Within MACE-MPA-0 (machine-learned potential), ordered Sn0.25Si0.75O2 (C2/m) is found to have a volume per atom of 9.1 Å^3/atom.

In experiments on unstrained SrBiO2I (Cmcm), the volume is 22.80 Å³/atom (diffraction). Within DFT (PBE), SrBiO2I (Cmcm) (under biaxial strain of +0.5% in the (010) plane) is found to have a volume per atom of 24.2 Å^3/atom.

Experimentally, BiFeO3 (R3c) at ambient pressure has a volume of 12.48 Å³/atom (diffraction). α-BiFeO3 (P = 4 GPa) was studied in DFT (PBE), where its volume per atom equals 12.3 Å^3/atom.

Within DFT (PBEsol), Na3Li3CdBr8 (C2/m) is found to have a volume per atom of 24.7 Å^3/atom.

Within PET-MAD-S 1.6 (machine-learned potential), ordered In0.4Ga0.4Al0.2As (Imm2) (under biaxial strain of +1.2% in the (001) plane) is found to have a volume per atom of 25.3 Å^3/atom.

Within PBE+rVV10L, AgCuAu (I4mm) (P = 16 GPa) is found to have a volume per atom of 14.2 Å^3/atom.

Co3Pt2Ni3 (P-4m2) (under biaxial strain of -0.8% in the (001) plane) was studied in rSCAN (remark: doubtful), where its volume per atom equals 11.9 Å^3/atom.

trigonal Mg3Bi2 was studied in DFT (r2SCAN), where its volume per atom equals 27.8 Å^3/atom.